Simulation summary

MgInSc2Ni in Cmcm was studied in BLYP, where its mean atomic volume equals 20.8 Å³/atom.

Li2MgCdP2 in P-4m2 was studied in r²SCAN, where its mean atomic volume equals 18.3 Å³/atom.

C4Nb2TaTi in Pmmm, #47 was studied in r2SCAN-L, where its mean atomic volume equals 11.0 Å³/atom.

iron monoboride (FeB) in P-6m2, #187 (+0.75% biaxial strain in the (11-20) plane) was studied in HSE, where its mean atomic volume equals 7.9 Å³/atom. When unstrained FeB (Pnma) is measured, the volume is 8.23 Å³/atom (300 K, diffraction).

Ag2BaNi3 in P6/mmm, #191 was studied in TM, where its mean atomic volume equals 17.4 Å³/atom.

Within r²SCAN, Zr2RuSi2 in Immm is found to have a mean atomic volume of 16.7 Å³/atom.

Within r²SCAN, GePdZr in P63mc, #186 is found to have a mean atomic volume of 17.8 Å³/atom.

S8TiZr3 in R-3m, #166 (at 2 GPa) was studied in rVV10, where its mean atomic volume equals 21.7 Å³/atom.

CaCl2O4Sb2Sr in Amm2, #38 was studied in GGA-PBEsol, where its mean atomic volume equals 17.6 Å³/atom.

MoRh6Sn in P4/mmm, #123 was studied in r2SCAN+SOC, where its mean atomic volume equals 14.5 Å³/atom.

Within PET-OMat-S+D3(BJ) (machine-learned potential), cubic nitrogen dioxide in Im-3, #204 is found to have a mean atomic volume of 13.9 Å³/atom. As measured, it has a volume of 12.94 Å³/atom (100 K, diffraction).

Within SOGGA11, BaMgIn2 in Fm-3m is found to have a mean atomic volume of 31.5 Å³/atom.